Calculated properties

compound & symmetry & system & method & remark & calculated band-gap energy [eV] & measured \\
\hline
calcite-type GaBO3 & R-3c & on the r2SCAN structure & evGW0 & - & 7.6 & - \\
Ba2TbNbO6 & I4/m & - & DFT (LDA) & 4f levels left out & 3.2 & - \\
CsSbS2 & P21/c & on the r2SCAN+rVV10 structure & DD-RSH-CAM with spin-orbit coupling & - & 3.2 & - \\
Cs3Bi2I6Cl3 & P-3m1 & - & hybrid DFT (HSE06) & - & 2.9 & optical gap = 2.07 eV \\
c-Zr3N4 & I-43d & - & rev-vdW-DF2 & - & 0.8 & band gap = 1.6 eV (cubic Th3P4 type, direct; spectroscopy combined with theory, soft X-ray spectroscopy) \\
inverse spinel magnesium ferrite & Imma & - & revPBE & - & 0.0 & - \\
B1 sodium hydride & - & - & AM05 & - & 3.6 & - \\
cubic europium difluoride & - & - & hybrid DFT (HSE06) & - & 2.6 & - \\
Cs2HgSe2 & Pbam & on the r2SCAN+rVV10 structure & HISS & - & 3.2 & optical gap = 3.0 eV (at an unstated temperature, by diffuse reflectance, on a powder) \\
Zn3P2S8 & P-4n2 & using the r²SCAN-relaxed structure & PBEsol-1/2 & - & 3.1 & band gap = 3.12 eV (optical) \\
β-strontium cyanamide & R-3m & using the r²SCAN-relaxed structure & CAM-B3LYP & - & 7.2 & - \\
xenotime holmium orthophosphate & - & - & DFT (PBEsol) & 4f levels left out & 6.0 & - \\
AgBiP2S6 & P-1 & based on the r²SCAN-rVV10 crystal structure & LC-ωPBE & - & 6.5 & band gap = 1.7 eV (powder, 295 K, diffuse reflectance) \\
KSbSe2 & P-1 & - & HSEsol & - & 2.0 & - \\
Ag2PdO2 & Immm & - & r²SCAN0 & - & 2.0 & - \\
Zn2MoO4(SeO3) & P21 & on the r2SCAN structure & QSGW with the vertex & - & 7.0 & - \\
PbFe12O19 & P63/mmc & - & r²SCAN, corrected for spin-orbit coupling & - & 0.9 & band gap = 2.3 eV \\
monoclinic Sr2CaWO6 & - & - & revPBE+D3 & - & 3.2 & band gap = 3.51 eV (double perovskite, powder, optical gap quoted from earlier work) \\
BaSnS2 & P21/c & on the r2SCAN+rVV10 structure & r²SCAN+rVV10's gap plus its shift to 300 K, by r²SCAN's harmonic phonons, and in part a learned potential's expansion of a structure that it relaxed and DFT didn't & - & 1.8 & band gap = 2.4 eV (monoclinic) \\
wurtzite CdS & P63mc & on the r2SCAN+rVV10 structure & HSE06, changed by as much as spin-orbit coupling changes the semilocal one & - & 2.2 & band gap = 2.42 eV (hexagonal) \\
zinc-blende gallium antimonide & - & based on the r²SCAN-rVV10 crystal structure & G₀W₀@HSE06 & - & 1.1 & band gap = 0.75 eV (zincblende, 300 K, direct) \\
calciotantite (CaTa4O11) & - & using the r²SCAN-relaxed structure & G₀W₀@r²SCAN & - & 5.5 & band gap = 4.5 eV (optical transmission) \\
pyrite-type zinc disulfide & - & using the r²SCAN-relaxed structure & evGW0 & - & 2.9 & band gap = 2.7 eV \\
Tl4Ta2S11 & P-1 & - & HSE06+D3 & - & 2.1 & - \\
Na3As-type sodium antimonide & - & - & rVV10 & - & 0.4 & band gap = 1.1 eV (hexagonal, n-type photocathode) \\
brunogeierite (iron orthogermanate) & - & - & revPBE+D3 & D3 may have made this false & 0.0 & optical gap = 2.3 eV (spinel, single crystal, approximate, optical absorption edge) \\
CsYZnSe3 & Cmcm & based on the r²SCAN-rVV10 crystal structure & DD-r²SCANH with spin-orbit coupling & - & 3.6 & optical gap = 2.29 eV (orthorhombic, (001) face) \\
Eu3S4 (europium(II,III) sulfide) & I-43d & using the r²SCAN-relaxed structure & HISS & - & 0.0 & optical gap = 1.7 eV (Th3P4 type, optical absorption edge) \\
MnPSe3 (manganese phosphorus triselenide) & R-3 & based on the r²SCAN-rVV10 crystal structure & PBE0 & - & 3.1 & band gap = 2.29 eV (295 K, optical transmission) \\
BiNbO4 (bismuth niobate) & Pnna & - & hybrid DFT (HSE06) & - & 4.4 & optical gap = 3.08 eV (at an unstated temperature, by diffuse reflectance, on a polycrystal) \\
Ta3N5 (tantalum(V) nitride) & Cmcm & using the r²SCAN-relaxed structure & r²SCANh & - & 2.2 & - \\
K3CdB5O10 & P21/c & using the r²SCAN-relaxed structure & HISS & - & 6.6 & - \\